Calculated properties

triclinic Al$_{4}$CdZn$_{3}$As$_{4}$O$_{4}$ (P1) | BLYP | hole eff. mass (directional harmonic avg.) 0.653 m₀
tetragonal In$_{2}$ZnGeN$_{4}$ (I$\bar{4}$2m) | TASK | theoretical min. direct gap 1.299 eV
hexagonal VZr$_{2}$Ta$_{2}$N$_{5}$ (P$\bar{6}$m2) | PET-OMat-S (machine-learned potential) | mean atomic volume 11.0 Å^3/atom
fergusonite NbLaO$_{4}$, [001] axis strained uniaxially by +1.6% | r²SCAN | theoretical bandgap 4.50 eV [experimental value: unstrained NbLaO4 (monoclinic fergusonite, C2/c): band gap = 4.35 eV (powder, UV-vis diffuse reflectance)]
rhombohedral Mg$_{2}$Ti$_{3}$ (R$\bar{3}$m), -2.4% biaxial (0001) strain at constant perpendicular cell length | PBEsol+DMFT | largest long-lived d-shell local moment in the paramagnetic state 0.604 μB | maximum equal-time d-shell moment 1.830 μB | QP mass enhancement 1.456
TlLiCu2Br4 (I222) | MS-PBEl | heat of formation -0.71 eV/atom
BaMoO4 (I41/amd) | r²SCAN | lowest ω$_{opt}$(Γ) (< 0 if imaginary) 56.10 cm-1 | lattice thermal conductivity at 300 K, averaged over x, y and z 2.959 W/mK | basal-plane (⊥ c) lattice thermal conductivity at T = 300 K 2.384 W/mK | direction-averaged lattice contribution to the thermal conductivity at 300 K with every element isotopically pure 2.973 W/mK
rhombohedral AlTi$_{2}$C (R$\bar{3}$m), -1.5% biaxial (11$\bar{2}$0) strain at constant perpendicular cell length | PBEsol | theoretical bandgap 0.00 eV [experimental value: unstrained AlTi2C (MAX phase, P63/mmc): band gap = 0 eV (a metal, no gap)]
ZnGaPS (R3m) | r²SCAN (remark: doubtful) | c-axis phonon thermal conductivity κ$_{ph}$ at T = 300 K 33.60 W/mK
rhombohedral Co$_{3}$Si$_{2}$ (R$\bar{3}$m) | HSE06 (remark: doubtful) | mean atomic volume 12.6 Å^3/atom
cubic Cu$_{3}$AsSe$_{4}$ (P$\bar{4}$3m), 0.5 GPa | r²SCAN | lowest ω$_{opt}$(Γ) (< 0 if imaginary) 61.92 cm-1
Pb2Sn2S3Te (Amm2) | HSE06 | theoretical min. direct gap 1.023 eV
Ti2Hf3CN4 (P-6m2) | HSE06 | density of states within about 0.2 eV of the Fermi energy 0.501 states/eV per atom
monoclinic ZnBe$_{3}$SeTe$_{3}$ (Pm), under biaxial strain of -2% in the (100) plane | PET-OMAD-S (machine-learned potential) | lowest ω$_{opt}$(Γ) (< 0 if imaginary) 52.18 cm-1
SnSi3Ge6 (Cm), at 4 GPa | GLLB-SC | theoretical bandgap 0.59 eV
tetragonal RuTa$_{3}$ (P4/mmm) | PET-OMat-S (machine-learned potential) | heat of formation -0.27 eV/atom
Mg2Zn3Al (R-3m) | HSE06 | theoretical bandgap 0.00 eV
half-Heusler BiRhZr, under biaxial strain of +1% in the (001) plane | SCAN | theoretical min. direct gap 1.320 eV
tetragonal Ag$_{2}$Hf (P4/nmm), 7.5 GPa | BLYP | lowest ω$_{opt}$(Γ) (< 0 if imaginary) 65.19 cm-1
tetragonal Ti$_{2}$Ge (I4/mmm) | LDA (VWN) | density of states within about 0.2 eV of the Fermi energy 0.971 states/eV per atom
orthorhombic AlNaH$_{4}$ (Cmcm) | PET-MAD-S 1.6+D3(BJ) (machine-learned potential) | bulk elastic modulus 15 GPa
orthorhombic Sn$_{3}$PdBa (Fmm2) | PET-MAD-S 1.6 (machine-learned potential) | mean atomic volume 27.3 Å^3/atom
trigonal ZrHf$_{2}$Se$_{2}$Te$_{4}$ (P3m1), [11$\bar{2}$0] axis strained uniaxially by -1.6% | mBEEF | density of states within about 0.2 eV of the Fermi energy 0.172 states/eV per atom
tetragonal Zn$_{2}$HgCdSe$_{4}$ (P$\bar{4}$2m) | Stillinger-Weber (force field) | elastic stiffness c44 27.01 GPa | ν$_{H}$ 0.309 | v$_{L}$ (polycrystal) 3.857 km/s | polycrystalline shear wave velocity 2.026 km/s | Debye temperature from elastic constants 230.1 K